{"compound": "Zr3SiGe2O12", "space_group": "P2", "method": "r²SCAN", "remark": "doubtful: it includes the strain energy of another functional's geometry", "formation energy [eV per atom]": -2.80}
{"compound": "K4Fe2O5", "space_group": "P2_1/c, No. 14", "method": "PBE+U", "formation energy [eV per atom]": -1.73}
{"compound": "MnNiAg2", "space_group": "P4/mmm, No. 123", "method": "LDA", "formation energy [eV per atom]": 0.41}
{"compound": "LaBiIn2O6", "space_group": "R32, No. 155", "method": "PBE+D4", "remark": "doubtful: it includes the strain energy of another functional's geometry", "formation energy [eV per atom]": -2.00}
{"compound": "Mo3CrN4", "space_group": "P-3m1, No. 164", "method": "GGA-PBE", "remark": "doubtful: it includes the strain energy of another functional's geometry", "formation energy [eV per atom]": -0.44}
{"compound": "Sn2CdZnO4", "space_group": "P4/mmm", "method": "GGA-PBEsol", "formation energy [eV per atom]": -0.94}
{"compound": "RbO4I", "space_group": "I4_1/a, No. 88", "method": "MS2", "remark": "doubtful: it includes the strain energy of another functional's geometry", "formation energy [eV per atom]": -0.62}
{"compound": "4H-ZnS", "space_group": "P63mc", "system": "started as P63mc (form 2)", "expt.": "ZnS (F-43m): formation enthalpy = -1.07 eV/atom (298 K, thermochemical tables)", "method": "PET-OMAD-S (machine-learned potential)", "formation energy [eV per atom]": -0.83}
{"compound": "In6N5P", "space_group": "P3m1, No. 156", "method": "LDA", "remark": "doubtful: it includes the strain energy of another functional's geometry", "formation energy [eV per atom]": -0.12}
{"compound": "In3Cu5O4", "space_group": "C2, No. 5", "method": "MACE-MPA-0 (machine-learned potential)", "formation energy [eV per atom]": -0.55}
{"compound": "ordered Ba0.5Sr0.5HfO3", "space_group": "Fm-3m, No. 225", "method": "GGA-PBE", "remark": "doubtful: it includes the strain energy of another functional's geometry", "formation energy [eV per atom]": -3.37}
{"compound": "Sr2SnTiO6", "space_group": "Pmm2, No. 25", "method": "r²SCAN", "formation energy [eV per atom]": -2.98}
{"compound": "TeSe5", "space_group": "C2, No. 5", "method": "rSCAN", "remark": "doubtful: it includes the strain energy of another functional's geometry", "formation energy [eV per atom]": 0.05}
{"compound": "S2SiO6", "space_group": "P2_1/c, No. 14", "method": "SevenNet-l3i5 (machine-learned potential)", "formation energy [eV per atom]": -1.49}
{"compound": "CdAl2O4", "space_group": "Imma, No. 74", "expt.": "CdAl2O4 (phase not stated): formation enthalpy = -458.8 kcal/mol, or -2.842 eV/atom (298 K)", "method": "SevenNet-l3i5 (machine-learned potential)", "formation energy [eV per atom]": -2.25}
{"compound": "B2AlN3", "space_group": "R3, No. 146", "method": "PET-OMat-S+D3(BJ) (machine-learned potential)", "formation energy [eV per atom]": -1.12}
{"compound": "Bi5Sb3S12", "space_group": "Pm, No. 6", "method": "PET-OMAD-S (machine-learned potential)", "formation energy [eV per atom]": -0.36}
{"compound": "spinel NiCo2S4", "method": "MACE-MPA-0 (machine-learned potential)", "formation energy [eV per atom]": -0.46}
{"compound": "Cd3MnS4", "space_group": "Amm2, No. 38", "method": "GGA-PBEsol", "remark": "doubtful: it includes the strain energy of another functional's geometry", "formation energy [eV per atom]": -0.60}
{"compound": "Al3NPAs", "space_group": "P3m1, No. 156", "method": "LDA", "formation energy [eV per atom]": -0.58}
{"compound": "Ca2PbHfO6", "space_group": "I4/m, No. 87", "method": "WC", "remark": "doubtful: it includes the strain energy of another functional's geometry", "formation energy [eV per atom]": -2.53}
{"compound": "rock-salt GeC", "space_group": "Fm-3m", "method": "LDA", "formation energy [eV per atom]": 1.20}
{"compound": "HgBiO2", "space_group": "P6_3/mmc, No. 194", "method": "PBE+D3(BJ)", "remark": "doubtful: it includes the strain energy of another functional's geometry", "formation energy [eV per atom]": -0.62}
{"compound": "CuSi2", "space_group": "I4/mcm, No. 140", "method": "r²SCAN", "formation energy [eV per atom]": 0.39}
{"compound": "Sc2AlN3", "space_group": "P-3m1, No. 164", "method": "LDA", "formation energy [eV per atom]": -2.03}
{"compound": "Cu6PtNi", "space_group": "P4/mmm, No. 123", "method": "GGA-PBEsol", "formation energy [eV per atom]": -0.05}
{"compound": "MoWS4", "space_group": "P-6m2", "method": "r²SCAN", "remark": "doubtful: it includes the strain energy of another functional's geometry", "formation energy [eV per atom]": -0.94}
{"compound": "Mg6GeZnSe8", "space_group": "C2/m, No. 12", "method": "LDA", "formation energy [eV per atom]": -0.97}
{"compound": "BaMgTe4", "space_group": "P2_1/c, No. 14", "method": "LDA", "remark": "doubtful: it includes the strain energy of another functional's geometry", "formation energy [eV per atom]": -0.78}
{"compound": "ZnSiO3", "space_group": "C2/m", "expt.": "ZnSiO3 (phase not stated): formation enthalpy = -1260 kJ/mol (298 K)", "method": "GGA-PBE", "formation energy [eV per atom]": -2.06}
{"compound": "ordered Hf0.25Zr0.5Ti0.25N", "space_group": "Pmm2, No. 25", "method": "rSCAN", "remark": "doubtful: it includes the strain energy of another functional's geometry", "formation energy [eV per atom]": -1.97}
{"compound": "3C-SiC", "expt.": "formation enthalpy = -65.3 kJ/mol (cubic, beta, 298.15 K)", "method": "r²SCAN", "remark": "doubtful: it includes the strain energy of another functional's geometry", "formation energy [eV per atom]": -0.36}